First-principles data

We ran TASK on rhombohedral MgHg4S3Te2 [R3m, no. 160] and found that its theoretical band gap is 0.00 eV.

When trigonal GeTi4S7Se3 [P3m1, no. 156] is calculated with SOGGA, the theoretical band gap is 0.00 eV.

When RhNi7 [Fm-3m] (-2.4% biaxial strain in the (001) plane) is calculated with HSE06, the theoretical band gap is 0.00 eV.

We ran HLE17 on tetragonal MgPb4SSe4 [I4/m, no. 87] and found that its theoretical band gap is 1.63 eV.

When a 2D sheet of WMo2S6 is calculated with evGW0@PBEsol, the theoretical band gap is 2.75 eV.

We ran SCAN on rhombohedral Ag3AsO4 [R3c, no. 161] (ε = +1% along [11-20], all other strain components zero) and found that its theoretical band gap is 0.29 eV. In experiments on unstrained Ag3AsO4 (P-43n), the band gap is 1.6 eV (powder).

We ran PBEsol on tetragonal LaNi2O4 [I41/a, no. 88] and found that its theoretical band gap is 0.00 eV.

We ran HSE06+D3(BJ) on trigonal Sn2Pt3S5Se5 [P3m1, no. 156] and found that its theoretical band gap is 0.78 eV.